At the RPBE level, Au4In7Bi (Amm2) shows a volume of 27 Å³ per atom.

When CuInO2 (R-3m) is measured, the volume is 13.60 Å³/atom (diffraction). At the WC level, 2H-CuInO2 (P63/mmc) shows a volume of 14 Å³ per atom.

According to DFT-r2SCAN, cubic Ag1 Cu2 Sn1 (No. 225) (remark: doubtful) has a volume of 16 Å³ per atom.

In experiments on CdCl2 (R-3m), the volume is 24.94 Å³/atom (diffraction). At the PBE+D3(BJ) level, CdCl2 (P-4m2) shows a volume of 29 Å³ per atom.

According to BLYP, tetragonal Ge1 S2 Si1 Zr2 (No. 115) (+1.6% biaxial strain in the (001) plane) has a volume of 19 Å³ per atom.

According to DFT-PBEsol, orthorhombic Ag2 Cu1 Pd3 Sn2 (No. 25) has a volume of 16 Å³ per atom.

According to DFT-PBEsol, tetragonal Ca2 Cl7 Rb3 (No. 139) (+2% biaxial strain in the (110) plane) has a volume of 32 Å³ per atom.

According to PBE+D3(BJ), Ti2CS2 (I4/mmm) (-1% biaxial strain in the (001) plane) has a volume of 16 Å³ per atom.